First-principles data

When YLuO3 in P3m1, No. 156 (+0.5% [11-20] uniaxial strain) is calculated with GGA-PBEsol, the calculated band gap Eg is 4.31 eV.

As measured, LaGaO3 (Pnma) has a band gap of 4.4 eV. When rhombohedral LaGaO3 in R-3c is calculated with GW (G0W0 from PBE), the calculated band gap Eg is 4.87 eV.

When Ru2HfY in P4/mmm, No. 123 (biaxially strained by -2.4% in the (001) plane) is calculated with GGA-PBE, the calculated band gap Eg is 0.00 eV.

In the lab, unstrained TaP (I41md) shows a band gap of 0 eV (metallic, no gap). We ran r²SCAN on TaP in P-6m2, No. 187 ((0001)-plane biaxial strain: +2.4%, cell clamped out of plane) and found that its calculated band gap Eg is 0.00 eV.

Measurements on NbLiO3 (R3c) find an optical gap of 3.78 eV (single crystal, indirect, non-reduced crystal, optical absorption). We ran HSE06@PBE on NbLiO3 in C2/m, No. 12 and found that its calculated band gap Eg is 5.60 eV.

When ordered MnS0.5Te0.5 in Pm, No. 6 is calculated with HSE, the calculated band gap Eg is 1.22 eV.

We ran DFT-LDA on Al7NiPt2Ru4 in P4mm, No. 99 (under uniaxial strain of +2.4% in the [110] direction, other dimensions fixed) and found that its calculated band gap Eg is 0.00 eV.

When cubic perovskite CaHfO3 in Pm-3m (at 6 GPa) is calculated with HSE06@PBE, the calculated band gap Eg is 5.63 eV.

Experiment gives TiZrBa2O6 (alloy, Pm-3m) at ambient pressure a band gap of 3.3 eV (diffuse reflectance). We ran rev-vdW-DF2 on TiZrBa2O6 in P4/mmm, No. 123 (at 6 gigapascals) and found that its calculated band gap Eg is 1.83 eV.

When Al2NbCs3C3 in P-62m, No. 189 is calculated with GGA-PBEsol, the calculated band gap Eg is 0.00 eV.

We ran GGA-PBEsol on an atomically thin sheet of Bi2Te3 and found that its calculated band gap Eg is 0.94 eV.

When Ge5Si3 in Pmm2 is calculated with HSE06@PBE, the calculated band gap Eg is 1.04 eV.